First-principles data

Formula & Space group & Theory & Theoretical band gap E$_{g}$ [eV] & lab value \\
\hline
ordered In$_{0.75}$Al$_{0.25}$P & P$\bar{4}$m2, No. 115 & PBE0 & 2.62 & In0.75Al0.25P (alloy, P63mc): band gap = 2.05 eV (nanostructure, 300 K, cathodoluminescence) \\